Calculations on Mo3Zr2N5 (P-6m2, hexagonal) with DFT (PBEsol) yield a volume of 10.7 Å³ per atom.
With DFT (r2SCAN), we obtain for manganese aluminum boride MAB phase (uniaxial strain ε = -1% along [100]) a volume of 8.9 Å³ per atom. Measurements on unstrained Mn2AlB2 (Cmmm) find a volume of 9.35 Å³/atom (diffraction).